First-principles data

| compound | symmetry | case | method | result | observed |
|---|---|---|---|---|---|
| Al5 Mo2 Ti7 | No. 166 | - | PBE | magnetic moment per atom 0.00 Bohr magnetons per atom | - |
| B9 Be2 N9 | No. 160 | - | r2SCAN | E<sub>f</sub> -1.07 eV atom⁻¹ | - |
| As2 B1 Fe3 Mn3 | No. 189 | - | r2SCAN | largest atom-resolved magnetic moment 3.07 μB; μ_0M_s 1.63 T; spin polarization ratio at the Fermi energy (absolute value) 1 %; E(lowest non-FM order) − E(FM) 29 meV per magnetic atom | - |
| Mg2Ni3Si5 | Ibam | no spin | r2SCAN | E<sub>f</sub> -0.32 eV atom⁻¹ | - |
| CaCl2 | P42/nmc | - | r²SCAN+rVV10 | calculated electronic band gap 5.33 eV | CaCl2 (Pnnm): band gap = 10.5 eV (single crystal, XPS and quantum yield) |
| HgSi2S5 | P-4 | - | PBE | E<sub>f</sub> -0.54 eV atom⁻¹ | - |
| Ba1 Fe2 O5 Sr1 | No. 5 | - | r²SCAN+rVV10 | maximum altermagnetic splitting ΔE<sub>max</sub> 0.24 eV; average altermagnetic (AM) splitting of opposite-spin bands 0.054 eV; stabilization energy of the best altermagnetic state over the best non-altermagnetic state 4.1 meV per magnetic atom | - |
| YMnSi | I4/mmm | - | r2SCAN | mass density 4.89 g/cm^3; atomisation energy per atom 4.63 eV atom⁻¹; density of states at the Fermi level 0.615 per eV per atom | - |
| H1 K1 O6 Os2 | No. 9 | - | a study of an altermagnet's splitting in HSE06 (with r²SCAN+rVV10's k-mesh correction) | HSE06-calculated average altermagnetic (AM) splitting of opposite-spin bands 0.072 eV | - |
| C1 Nb2 P1 | No. 194 | - | PBE | mass density 6.94 g/cm^3; decomposition energy ΔE<sub>d</sub> (compound minus competing phases) -12 meV atom⁻¹; atomisation energy per atom 7.14 eV atom⁻¹; density of states at the Fermi level 0.35 per eV per atom | density = 7.09 g/cm³ (theoretical density from lattice parameters) |
| Cs2 F6 Rb1 Rh1 | No. 225 | - | r2SCAN | volume per atom 19.8 Å3/atom | - |
| As2 Ba1 Cd2 | No. 62 | - | PBE | magnetic moment per atom 0.00 Bohr magnetons per atom | - |
| Rb1 Se3 Ta1 | No. 160 | - | mBJ | calculated offset of the smallest direct gap above E<sub>g</sub> from the modified Becke–Johnson (mBJ) potential 0.15 eV | - |
| Se4 Sn1 Zn2 | No. 82 | - | HSE06 | E<sub>f</sub> -0.65 eV atom⁻¹ | - |
| Sr2NiTaO6 | I4/m | double counting: following, kelvin: 600 | PBEsol+DMFT at 600 K | magnetic-ion contribution to the states at the poorer edge of that gap 0.0 % | - |
| Au1 Cs5 Te2 | No. 166 | - | PBE | calculated electronic band gap 1.96 eV | - |
| Cs5 F9 Pb2 | No. 155 | - | r2SCAN | E<sub>f</sub> -2.74 eV atom⁻¹ | - |
| silicon | No. 148 | - | PBE | volume per atom 17.6 Å3/atom | Si (Fd-3m): volume = 20.02 Å³/atom (298 K, diffraction) |
| Si4H9Cl5 | P1 | - | r²SCAN+D4 | mass density 1.49 g/cm^3; decomposition energy ΔE<sub>d</sub> (compound minus competing phases) 92 meV atom⁻¹ | - |
| perovskite-type RbNbO3 | Amm2 | - | r²SCAN+rVV10 | bulk modulus B<sub>0</sub> 109 GPa | - |
| ScPt2Sn2 | P63/mmc | - | r2SCAN | volume per atom 21.3 Å3/atom | - |
| Br8 Li6 Pd1 | No. 225 | - | r2SCAN | magnetic moment per atom 0.00 Bohr magnetons per atom | - |
| Mn1 O4 V1 | No. 30 | - | r2SCAN | mass density 4.91 g/cm^3; decomposition energy ΔE<sub>d</sub> (compound minus competing phases) 38 meV atom⁻¹; atomisation energy per atom 5.52 eV atom⁻¹; density of states at the Fermi level 0.22 per eV per atom | - |
| Cu1 O6 Sr2 Ta1 | No. 148 | - | PBE | volume per atom 12.6 Å3/atom | - |
| Cl1 Eu6 H1 In2 | No. 225 | - | r2SCAN | magnetic moment per atom 0.00 Bohr magnetons per atom | - |
| KCuHfSe3 | P21/m | - | HSE06 | calculated electronic band gap 1.08 eV | band gap = 1.3 eV (powder, diffuse reflectance) |
| titanium carbide | No. 194 | - | r2SCAN | E<sub>f</sub> -0.92 eV atom⁻¹ | TiC (Fm-3m): formation enthalpy = -0.954 eV/atom (298.15 K, oxygen bomb calorimetry) |
| ordered KI<sub>0.8</sub>Br<sub>0.2</sub> | No. 12 | - | r²SCAN+rVV10 | mass density 3.15 g/cm^3; decomposition energy ΔE<sub>d</sub> (compound minus competing phases) 4 meV atom⁻¹; atomisation energy per atom 2.94 eV atom⁻¹ | - |
| K3YCr2O6 | C2/m | - | r²SCAN+U | calculated electronic band gap 2.85 eV | - |
| Ba3 Cd4 Cu2 Ge6 | No. 139 | - | r2SCAN | mass density 6.78 g/cm^3; atomisation energy per atom 3.16 eV atom⁻¹; density of states at the Fermi level 0.231 per eV per atom | - |
| Ce1 Na3 O5 Tl1 | No. 12 | - | r2SCAN | volume per atom 13.8 Å3/atom | - |
| CaPt3B | P4mm | - | r2SCAN | E<sub>f</sub> -0.78 eV atom⁻¹ | - |